DFT results

DFT (r2SCAN) predicts that K2WOF4 in Cmcm has a calculated smallest valence-to-conduction band gap at the same k-point of 1.233 eV.
DFT-PBEsol predicts that Bi₂ScAlO₆ in P4/mmm has a calculated smallest valence-to-conduction band gap at the same k-point of 0.957 eV.
PBE0 predicts that ordered MoSe₀.₅Te₁.₅ in P3m1 has a calculated smallest valence-to-conduction band gap at the same k-point of 1.753 eV.
PBE0@PBE predicts that SiS2-type beryllium bromide has a calculated smallest valence-to-conduction band gap at the same k-point of 7.403 eV.
PBE0 predicts that TlAlSb₂ in P4̄m2 (+4.5% shear, axes [100] and [001]) (remark: doubtful: the k-mesh, or the interpolation on it, may be too coarse) has a calculated smallest valence-to-conduction band gap at the same k-point of 0.905 eV.
DFT-PBEsol predicts that ordered Hf₀.₂₅Zr₀.₅Ti₀.₂₅O₂ in C222 (-3% uniaxial deformation along [100], cell otherwise fixed) has a calculated smallest valence-to-conduction band gap at the same k-point of 3.189 eV.
DFT-PBE gives ordered Rb₀.₅Li₀.₅TaO₃ in R32 (at p = 20 GPa) a calculated smallest valence-to-conduction band gap at the same k-point of 2.680 eV.
DFT-PBEsol predicts that ordered Mg₀.₄Zn₀.₆S₀.₈Se₀.₂ in R3m (+4.5% uniaxial deformation along [112̄0], cell otherwise fixed) has a calculated smallest valence-to-conduction band gap at the same k-point of 1.580 eV.
hybrid DFT (HSE06) predicts that ordered In₀.₅Al₀.₅Sb in P3m1 (uniaxial [112̄0] strain of +1%) has a calculated smallest valence-to-conduction band gap at the same k-point of 0.876 eV.
DFT-PBE predicts that HfS₂ (hafnium disulfide) in P2₁/c has a calculated smallest valence-to-conduction band gap at the same k-point of 1.225 eV.
DFT-PBEsol gives SrHfS₃ (strontium hafnium sulfide) in P4mm a calculated smallest valence-to-conduction band gap at the same k-point of 1.155 eV.
hybrid DFT (HSE06) gives Ca2OsH6 in Fm-3m a calculated smallest valence-to-conduction band gap at the same k-point of 4.077 eV.
HSE06@PBE gives ordered Hf₀.₇₅Zr₀.₂₅O₂ in Pmm2 a calculated smallest valence-to-conduction band gap at the same k-point of 6.530 eV.
As measured, unstrained BaO (NaCl type, Fm-3m) has a smallest direct gap of 3.98 eV (single crystal, 2 K, direct gap at X point). PBE0+SOC gives NiAs-type barium oxide (+0.5% (0001) biaxial strain) a calculated smallest valence-to-conduction band gap at the same k-point of 4.555 eV.
HSE06@PBE predicts that Cd₃ZnPbSeTe₄ in C222 has a calculated smallest valence-to-conduction band gap at the same k-point of 1.245 eV.
HSE06@PBE predicts that Li₅PS₄Cl₂ in Amm2 (+1% (001) biaxial strain) has a calculated smallest valence-to-conduction band gap at the same k-point of 4.033 eV.
When AlF3 (R-3c) is measured, the band gap is 11.0 eV (approximate value). DFT-PBEsol predicts that α-aluminum fluoride has a calculated smallest valence-to-conduction band gap at the same k-point of 7.697 eV.
In the lab, unstrained MnPS3 (monoclinic, C2/m) shows an optical gap of 3.0 eV. PBE0 predicts that MnPS₃ (manganese phosphorus trisulfide) in C2/m (+2.25% uniaxial deformation along [010], cell otherwise fixed) has a calculated smallest valence-to-conduction band gap at the same k-point of 3.788 eV.
In experiments on unstrained SnSe (orthorhombic layered, Pnma), the smallest direct gap is 1.06 eV (single crystal, 300 K, spectroscopic ellipsometry). DFT (LDA) gives β-tin selenide (+2% (010) biaxial strain) a calculated smallest valence-to-conduction band gap at the same k-point of 0.242 eV.
DFT (r2SCAN) gives InGaAlP₃ in P3m1 (+3% shear, axes [0001] and [112̄0]) a calculated smallest valence-to-conduction band gap at the same k-point of 1.485 eV.
As measured, MgBr2 (P-3m1) has a band gap of 8.2 eV. HSE06@PBE predicts that MgBr₂ (magnesium bromide) in R3̄m has a calculated smallest valence-to-conduction band gap at the same k-point of 5.578 eV.
DFT-PBE gives ordered Hf₀.₅Zr₀.₅O₂ in Pc (+1% (001) biaxial strain) a calculated smallest valence-to-conduction band gap at the same k-point of 4.242 eV.
PBE+U predicts that ordered CuTa₀.₅Nb₀.₅O₃ in R3 has a calculated smallest valence-to-conduction band gap at the same k-point of 1.237 eV.
DFT (r2SCAN) gives ordered ZnS₀.₆Se₀.₄ in R3m a calculated smallest valence-to-conduction band gap at the same k-point of 2.076 eV.
DFT-PBE predicts that marcasite-type OsP2 in Pnnm (-0.8% uniaxial strain along [010]) has a calculated smallest valence-to-conduction band gap at the same k-point of 1.053 eV.
HSE06@PBE predicts that ordered Ba₀.₅Sr₀.₅HfO₃ in Fm3̄m has a calculated smallest valence-to-conduction band gap at the same k-point of 5.457 eV.
hybrid DFT (HSE06) gives K3NaTe2O6 in P-3 (-3.6% biaxial strain in the (0001) plane) a calculated smallest valence-to-conduction band gap at the same k-point of 5.018 eV.
In the lab, HfO2 (phase not stated) shows a smallest direct gap of 5.9 eV. hybrid DFT (HSE06) predicts that rutile hafnium oxide in P4₂/mnm has a calculated smallest valence-to-conduction band gap at the same k-point of 5.659 eV.
HSE06@PBE gives TaNbO₅ in P2₁/m a calculated smallest valence-to-conduction band gap at the same k-point of 4.833 eV.
PBE0@PBE predicts that AlTaO₄ (aluminum tantalate) in C2/m (-2.4% (001) biaxial strain) has a calculated smallest valence-to-conduction band gap at the same k-point of 7.066 eV.
GLLB-SC gives α-germanium telluride (+1.6% (0001) biaxial strain) a calculated smallest valence-to-conduction band gap at the same k-point of 0.848 eV.
WC gives CaCdAsI in Pmm2 (in the CaMgAsI lattice) a calculated smallest valence-to-conduction band gap at the same k-point of 1.395 eV.